With r²SCAN+rVV10, we obtain for Ti2TaTe6 [P-31m, no. 162] a volume of 27.4 Å³/atom.
Calculations on Li3CuMn2S4 [P-42m, no. 111] with GGA-PBE yield a volume of 18.2 Å³/atom.
With r2SCAN meta-GGA, we obtain for Li5ScS4 [P222_1, no. 17] (no spin) a volume of 18.5 Å³/atom.
With HSE06 hybrid DFT, we obtain for Be3ScO3F3 [R3, no. 146] a volume of 9.3 Å³/atom.
Calculations on BaCdO2 [Pnma] with r2SCAN meta-GGA yield a volume of 16.9 Å³/atom. Measurements on BaCdO2 (Pnma) find a volume of 16.86 Å³/atom (diffraction).
Calculations on Ni3Be2Sb2 [R-3m, no. 166] (no spin) with r²SCAN+rVV10 yield a volume of 15.2 Å³/atom.
Calculations on BaPd2B2C [I4/mmm, no. 139] with r2SCAN meta-GGA yield a volume of 14.3 Å³/atom.
Calculations on Sr2SiS4 [P2_1/m, no. 11] with r²SCANh yield a volume of 24.6 Å³/atom.